Calculated properties

We ran r2SCAN on orthorhombic NiVB₂ [Pnma] and found that its enthalpy of formation is -0.56 eV/atom.
We ran r2SCAN on cubic EuCe₂O₄ [Fd-3m] and found that its enthalpy of formation is -3.42 eV/atom.
When hexagonal CdAu [P6₃/mmc] is calculated with r2SCAN, the enthalpy of formation is -0.12 eV/atom. When CdAu (Pm-3m) is measured, the formation enthalpy is -37.8 kJ/mol, or -0.196 eV/atom.
When Cs2PtHg [Fm-3m] is calculated with r2SCAN+rVV10, the enthalpy of formation is -0.05 eV/atom.
We ran r2SCAN on rhombohedral CuYTe₂ [R-3m] and found that its enthalpy of formation is -0.88 eV/atom.
We ran PBE on hexagonal NiLaSb [P6₃/mmc] and found that its enthalpy of formation is -0.88 eV/atom.
When tetragonal OsMgSr₂O₆ [I4/m] is calculated with HSE06, the enthalpy of formation is -2.24 eV/atom.
When tetragonal Mg₃PoSe₂ [I-4m2] is calculated with r2SCAN+rVV10, the enthalpy of formation is -1.18 eV/atom.
We ran r2SCAN on monoclinic TaHfLuO₆ [Cm] and found that its enthalpy of formation is -3.53 eV/atom.
We ran r2SCAN+rVV10 on trigonal NbHg₃F₆ [P-31m] and found that its enthalpy of formation is -2.34 eV/atom.
We ran r2SCAN on trigonal BeScCF [P-3m1] and found that its enthalpy of formation is -1.80 eV/atom.
We ran r2SCAN+rVV10 on orthorhombic TaBiS₃ [Pma2] and found that its enthalpy of formation is -0.84 eV/atom.